When MAX-phase CGeV2 is calculated with HSE06, the net magnetization is 0.04 μB per atom.
We ran RPBE on cubic Laves phase Co2Sc and found that its heat of formation is -0.33 eV/atom. In experiments on it, the formation enthalpy is -97.5 kJ/mol (give or take 0.022, by direct synthesis calorimetry).
We ran optB88-vdW on C14 Mn2Ta and found that its unit cell dimension a is 4.790 Å and its c-axis lattice parameter is 7.903 Å. Experiment gives it a = 4.852, c = 7.911 Å (MgZn2 type (C14)).
When wolframite-type magnesium tungsten oxide (P2/c, no. 13) is calculated with BLYP, the calculated minimum direct band gap is 3.28 eV. In the lab, MgWO4 (P2/c) shows a band gap of 4.06 eV (wolframite, monoclinic).
When m-gallium(II) telluride (at the r2SCAN+rVV10 geometry) is calculated with HSE06, the calculated VBM–CBM gap is 1.68 eV. Measurements on GaTe (C2/m) find a band gap of 1.8 eV (layered, 0 K).
When CaO5Te2 (P2_1/c, no. 14) is calculated with HSE06, corrected for spin-orbit coupling, the calculated VBM–CBM gap is 4.84 eV.
When KTP-type RTA is calculated with r2SCAN+rVV10, the static ε_r is 19.5.
When Cu3KS2 (C2/m, no. 12) (r2SCAN-optimized structure) is calculated with r2SCAN with independent particles and HSE06's gap, where absorption reaches 1 per μm (remark: by direct transitions alone, 0.17 eV above the indirect gap), the calculated optical (excitonic) gap is 1.70 eV. In the lab, it shows a band gap of 1.46 eV (powder, UV-vis absorption).
We ran r2SCAN0 on Ge2Na2Se6Zn (I4/mcm, no. 140) and found that its atomic volume is 26.4 Å³/atom. When it is measured, the volume is 25.62 Å³/atom (293 K, diffraction).
We ran r2SCAN+U on ZnMn2O4 (I41/amd) and found that its local spin moment on Mn is 3.33 μ_B.
When Se5Th2 (Pbcn, no. 60) (r2SCAN-optimized structure) is calculated with PBE0, the calculated minimum direct band gap is 1.96 eV.
When RuIn3 (P42/mnm) is calculated with HSE06, the heat of formation is -0.29 eV/atom.
When hcp cobalt metal is calculated with revPBE, the B_0 is 200 GPa. In the lab, it shows a bulk modulus of 191.4 GPa (hcp).
We ran vdW-DF-cx on Ag2KS3Sb (P-1, no. 2) and found that its atomic volume is 24.0 Å³/atom. In the lab, Ag2KS3Sb (P-1) shows a volume of 24.70 Å³/atom (293 K, diffraction).
When B1 sodium iodide is calculated with PBE, the high-frequency dielectric constant is 3.33. When it is measured, the electronic permittivity is 2.91 (NaCl structure, square of refractive index).
We ran B3LYP on IrMnSn (F-43m, no. 216) and found that its local spin moment on Mn is 4.14 μ_B.